Calculated properties

Q: What does PBEsol give for YPdP in F-43m, cubic (remark: doubtful)?
A: The static dielectric constant is 19.

Task: estimate the r2SCAN result for RbPtO6I in P312, trigonal ((11-20) plane strained biaxially by -0.8%).
Answer: static dielectric constant 7

Q: What does r2SCAN give for Sc4In3N7 in R3m, rhombohedral (under uniaxial strain of -4.5% in the [0001] direction, other dimensions fixed)?
A: The static dielectric constant is 34.

Task: estimate the r2SCAN+D4 result for LaBiO4 in C2/c, monoclinic.
Answer: static dielectric constant 17

Q: What does PBEsol give for MgZn4S3Te2 in Imm2, orthorhombic (-2% [100] uniaxial strain) (remark: doubtful)?
A: The static dielectric constant is 10.

Q: What does PBEsol give for GeO2 in I41/amd?
A: The static dielectric constant is 12.
In experiments on GeO2 (P42/mnm), the static permittivity is 14.5 (single crystal, in the basal plane, infrared reflectance).

Task: estimate the PBEsol result for BaCaAg2Te2F2 in P4mm, tetragonal (at a pressure of 3 GPa).
Answer: static dielectric constant 15

Q: What does PBEsol give for MgBeGe2P4 in I-4, tetragonal ((001) plane strained biaxially by -1.2%) (remark: doubtful)?
A: The static dielectric constant is 13.